With HSE06, we obtain for ordered Al0.25In0.25Ga0.5Sb0.25As0.75 (space group Pm, #6) a calculated E_g of 1.13 eV.
Calculations on the (010) surface of InGaAlP3 (space group Cm) (6.0 Å film) with HSE06@PBE yield a calculated E_g of 1.35 eV.
With r2SCAN, we obtain for tetragonal germanium dioxide(110) surface (12.5 Å film) a calculated E_g of 2.28 eV. In the lab, bulk GeO2 (rutile, P42/mnm) shows a band gap of 4.68 eV (10 K, optical absorption).
Calculations on Pt2HfCa (space group Amm2, #38) with PBEsol yield a calculated E_g of 0.00 eV.